Formula	Symmetry	System	Functional	Remark	Result	experiment
RuAuZn2	P4/mmm	neutral Ru-on-Au antisite, 32-atom cell	r2SCAN+SOC	-	N(E) within ~0.4 eV of E<sub>F</sub> 0.594 states/eV per atom	-
TeO2	Pmc21	-	HSE06+D3	-	density 5.668 g/cm^3; mean nearest-neighbour (NN) spacing 1.862 Å; lattice parameter along the a axis 5.327 Å; mean bond length at the Te site for 3-fold coordination 1.894 Å	TeO2 (paratellurite, P41212): density = 5.99 g/cm³ (298 K)
Sc<sub>3</sub>Y<sub>3</sub>MgSe<sub>8</sub>	R-3m, #166	-	DFT-LDA	-	N(E) within ~0.4 eV of E<sub>F</sub> 0.318 states/eV per atom	-
ZnPd<sub>3</sub>La<sub>2</sub>Ge<sub>4</sub>	C222, #21	In<sub>Ge</sub> center (site 2 of 3), 1 out of 12	SOGGA11	doubtful: it includes the strain energy of another functional's geometry	ΔE<sub>sub</sub> 0.5 eV	-
NiCrP(0 0 1) surface	Pnma, #62	thickness t = 10.0 Å	r²SCAN	not the ground state	N(E) within ~0.2 eV of E<sub>F</sub> 0.362 states/eV per atom; spin polarization near the Fermi level 49.56 %; maximum local spin moment 3.511 μ_B	-
CrNa<sub>2</sub>KO<sub>4</sub>	I-42m, #121	-	HISS	doubtful	theoretical band-gap energy 3.2 eV	-
AlNiRuTi	F-43m, #216	Al<sub>Ni</sub> (q = 0) center, 32 atoms/cell	optB86b-vdW	-	N(E) within ~0.4 eV of E<sub>F</sub> 0.689 states/eV per atom	-
Au2Cu3InSn6	P-3m1	(10-10) surface, 11.2 Å film	r2SCAN+SOC	doubtful: it includes the strain energy of another functional's geometry	surface energy σ 0.6 J/m^2	-
ZnSr<sub>2</sub>O<sub>2</sub>I<sub>2</sub>	I4/mmm, #139	-	rVV10	-	electron effective mass 0.31 m0	-
Be<sub>2</sub>CaN<sub>2</sub>(1 0 0) surface	I4/mcm, #140	thickness t = 11.1 Å	r²SCAN	-	surface energy σ 2.6 J/m^2	-
rock-salt scandium monoselenide(1 1 0) surface	Fm-3m, #225	thickness t = 9.5 Å	r²SCAN	-	electron work function 3.0 eV	-
InSbS4	P2/m	sheet, 1 layer	DFT-LDA	-	conduction band minimum below the vacuum level 6.1 eV	-
AlZn<sub>2</sub>Pd<sub>6</sub>La<sub>3</sub>(10-10) surface	P-3m1, #164	thickness t = 4.9 Å	r²SCAN	-	mean nearest-neighbour (NN) spacing 2.597 Å; distance between the top and bottom atomic planes of the slab 3.187 Å; separation of the closest pair of atoms 2.467 Å	-
Cu<sub>2</sub>Au<sub>4</sub>Ba<sub>3</sub>(0 1 0) surface	C2/m, #12	thickness t = 6.9 Å	GGA-PBEsol	-	surface energy σ 0.8 J/m^2	-
AlIn<sub>2</sub>PSb<sub>2</sub>	I-4m2, #119	-	HSE	-	lattice parameter along the a axis 4.383 Å; lattice parameter c 18.62 Å; density 4.929 g/cm^3; mean nearest-neighbour (NN) spacing 2.635 Å; separation of the closest pair of atoms 2.605 Å	-
V<sub>6</sub>NbTa<sub>3</sub>Si<sub>6</sub>	Amm2, #38	-	GGA-PBEsol	-	N(E) within ~0.4 eV of E<sub>F</sub> 0.671 states/eV per atom	-
HfSSe	P1, #1	Sb<sub>Se</sub> center (site 1 of 5), 1 out of 10	r2SCAN+D3(BJ)	doubtful	total magnetic moment per cell 0.333 μ_B; maximum local spin moment 0.107 μ_B	-
Nb<sub>2</sub>TiPtS<sub>8</sub>	P3m1, #156	Pt<sub>S</sub> (q = 0) center (site 2 of 8), 36-atom cell, μ<sub>i</sub> = μ<sub>i</sub>(pure element)	HSE06+D3(BJ)	doubtful: it includes the strain energy of another functional's geometry	formation energy 2.5 eV	-
Sb<sub>2</sub>Se<sub>2</sub>Te	R3m, #160	Ni<sub>Sb</sub> center (next to 3 Se and 3 Te), 1 out of 14	PBEsol+SOC	doubtful: the moment doesn't fit the electron count, so bands are partly filled on this k-mesh	total magnetic moment per cell 1.176 μ_B; maximum local spin moment 0.666 μ_B; largest magnitude of the atomic orbital moment μ<sub>L</sub> 0.056 μ_B	-
Nb3C2	R-3c	neutral H interstitial, 40-atom cell	r2SCAN+SOC	-	N(E) within ~0.4 eV of E<sub>F</sub> 0.411 states/eV per atom	-
SbSe<sub>2</sub>	C2/m, #12	atomically thin sheet, 2-layer slab	DFT-LDA	-	ionisation energy 4.9 eV	-
AcOH	R-3m, #166	V<sub>Ac</sub> (q = 0) center, 24-atom cell, μ<sub>i</sub> = μ<sub>i</sub>(pure element)	PET-OMat-S (machine-learned potential)	-	formation energy 10.8 eV	-
RuRb<sub>2</sub>I<sub>6</sub>(1 1 1) surface	Fm-3m, #225	thickness t = 19.1 Å	HSE	doubtful: it includes the strain energy of another functional's geometry	surface energy σ 0.0 J/m^2	-
AlZnCuNi	F-43m, #216	-	r²SCAN	-	lattice parameter along the a axis 5.791 Å; density 7.339 g/cm^3; mean nearest-neighbour (NN) spacing 2.508 Å; separation of the closest pair of atoms 2.508 Å	-
Mn<sub>4</sub>MoTi	F-43m, #216	Cu<sub>Mn</sub> center, 1 out of 16	r2SCAN+rVV10	-	ΔE<sub>sub</sub> 0.2 eV	-
W<sub>4</sub>NbTa<sub>2</sub>	Cm, #8	V<sub>W</sub> (q = 0) center (site 3 of 4), 28 atoms/cell	r²SCAN	-	average outward movement of the atoms coordinating the defect site -0.041 Å; maximum host-atom displacement 0.098 Å	-
Te<sub>4</sub>O<sub>9</sub>	R-3, #148	Cu<sub>Te</sub> center (6-fold site), 1 out of 8	HSE	doubtful: the run may have ended in a false, metastable or unconverged electronic or spin state	theoretical largest gap near E<sub>F</sub> 2.286 eV; theoretical occupied-unoccupied gap 0.000 eV; total magnetic moment per cell 0.000 μ_B; maximum local spin moment 0.000 μ_B	-
YInO3	P63cm	La substituting for Y (site 2 of 2), 1 in 6	PBE0	-	theoretical largest gap near E<sub>F</sub> 4.341 eV; theoretical occupied-unoccupied gap 4.341 eV	undoped YInO3 (P63cm): band gap = 3.8 eV (powder, diffuse reflectance edge)
Mg3Zr2Ga3	Pmmm	-	AM05	-	N(E) within ~0.4 eV of E<sub>F</sub> 0.360 states/eV per atom	-
indium antimony telluride (In<sub>3</sub>SbTe<sub>2</sub>)	C2/m, #12	Se<sub>Te</sub> center, 1 out of 10	GGA-PBEsol	-	lattice parameter along the a axis 7.442 Å; b 12.89 Å; lattice parameter c 4.315 Å; mean dopant–neighbour distance over the 6 closest atoms 2.960 Å; per-atom volume change ΔV/V<sub>0</sub> -1.094 %	-
Sn<sub>4</sub>PbS<sub>5</sub>(1 0 0) surface	I4, #79	thickness t = 4.6 Å	AM05	-	theoretical E<sub>g</sub>^dir 0.609 eV	-
BeZnTe2	Cm	Al substituting for Zn (site 2 of 2), 1 in 8	r²SCAN	-	ΔE<sub>sub</sub> 1.7 eV	-